Simulation summary

HSE06 hybrid DFT run on orthorhombic RaGe2O5 (Cmce, no. 64) finished: volume = 12.8 Å³ per atom
HSE06 hybrid DFT run on monoclinic lithium metatitanate finished: volume = 8.8 Å³ per atom [measured: volume = 8.86 Å³/atom (diffraction)]
r2SCANh run on RbCuZrTe3 (Cmcm) finished: volume = 31.2 Å³ per atom
r2SCAN+rVV10 run on orthorhombic ZnHfN2 (Pna2_1, no. 33) finished: volume = 13.3 Å³ per atom
r2SCAN meta-GGA run on Ca3Rh4Ge4 (I-43m) finished: volume = 19.6 Å³ per atom
r2SCAN meta-GGA run on rhombohedral Sc6TeO12 (R-3, no. 148) finished: volume = 11.4 Å³ per atom
HSE06 hybrid DFT run on cubic Mg3NiO4 (Pm-3m, no. 221) finished: volume = 9.2 Å³ per atom
r2SCAN meta-GGA run on orthorhombic TiNb3Ni12 (Pmm2, no. 25) finished: volume = 11.9 Å³ per atom